crystal & symmetry & case & method & calculated smallest valence-to-conduction band gap at the same k-point [eV] & experimental value \\
\hline
CaPtWO$_6$ & P312, No. 149 & - & HISS & 4.391 & - \\
KIrS$_2$ & R3m, No. 160 & - & DFT (PBEsol) & 1.273 & - \\
CuAgBa$_2$Te$_2$F$_2$ & No. 115 & P = 4 GPa & HSE06 hybrid DFT & 2.260 & - \\
monoclinic HfO$_2$ & P2$_1$/c, No. 14 & +1.5% shear deformation between [100] and [010] & DFT (PBEsol) & 4.045 & unstrained HfO2 (monoclinic, P21/c): smallest direct gap 5.61 eV (powder, 300 K, diffuse reflectance) \\
Pb3ZnSTe3 & Amm2 & - & PBEsol0 & 1.795 & - \\
scheelite-type BaMoO$_4$ & - & [100] axis strained uniaxially by +2.4% & SOGGA11 & 4.291 & unstrained BaMoO4 (scheelite, I41/a): optical gap 4.47 eV (powder, ball-milled 30 min at 850 rpm, crystallite size 27 nm, UV-Vis absorption) \\
BaTiP$_2$S$_8$ & P$\bar{3}$, No. 147 & - & DFT (PBEsol) & 0.852 & - \\
orthorhombic KNbO$_3$ & - & biaxial ε$_∥$ = +1.6%, (010) plane & DFT (PBEsol) & 2.761 & - \\
ZnAl2SnN4 & I-4 & on the lattice of ZnGa2SnN4 & HSE06 hybrid DFT & 2.758 & - \\
chalcopyrite AgAlSe$_2$ & - & - & SCAN & 1.695 & band gap 2.7 eV (powder, diffuse reflectance) \\
YScIn$_2$N$_4$ & I$\bar{4}$m2, No. 119 & biaxial ε$_∥$ = +1.5%, (001) plane & WC & 1.305 & - \\
MgZnO$_2$ & R$\bar{3}$m, No. 166 & - & revM06 & 6.364 & MgZnO2 (alloy, P63mc): band gap 4.5 eV (film) \\
Ba$_2$CaPbSe$_4$ & P2/m, No. 10 & keeping the Ba$_2$CaPbTe$_4$ lattice & HSE06 hybrid DFT & 2.836 & - \\
Li2LaAlTe4 & P2/m & - & HISS & 1.089 & - \\
BeGa2SiN4 & I-42m & on the lattice of BeAl2SiN4 & revM11 & 10.60 & - \\
InAl$_3$P$_4$ & P3m1, No. 156 & +4.5% shear deformation between [0001] and [1$\bar{1}$00] & HISS & 2.841 & - \\